Crystal & Space group & System & Method & Remark & Result & expt. \\
\hline
RuSe2 & Pa-3 & - & PBE+D3(BJ) & - & atomic volume 17.5 Å^3/atom & volume = 17.41 Å³/atom (diffraction) \\
Y2CrMnO6 & P-6m2 & biaxially strained by -1.2% in the (10-10) plane & MACE-MPA-0 (machine-learned potential) & - & strain energy 2.631 meV atom⁻¹; direction-averaged in-plane stress σip (positive for tension) -2.758 GPa & - \\
TaW2 & Fmmm & biaxially strained by +1.5% in the (001) plane & DFT (PBEsol) & - & lowest optical phonon frequency at Γ (imaginary shown as negative) 123.6 1/cm & - \\
YIn2Al2N5 & Cm & +2% uniaxial strain along [010] & HSE06@PBE & - & calculated bandgap 2.21 eV & - \\
AlGa3N4 & P3m1 & - & DFT (PBEsol) & - & modulus of rigidity (Hill average) 109.5 GPa; Young's modulus (Voigt–Reuss–Hill average) 276.1 GPa; c11 352.5 GPa; c12 130.3 GPa; c13 95.51 GPa & - \\
marcasite FeS2 & Pnnm & -1.5% biaxial strain in the (001) plane & DFT (PBE) & - & effective mass of electrons 1.48 m₀ & - \\
CoNiSi2Sb2 & R3m & - & MACE-MPA-0 (machine-learned potential) & - & lowest optical phonon frequency at Γ (imaginary shown as negative) 61.38 1/cm & - \\
KInHf2Se6 & Amm2 & at 6 GPa & DFT (PBEsol) & doubtful & density of states N(E) averaged over approximately EF ± 0.2 eV 0.173 states/eV per atom & - \\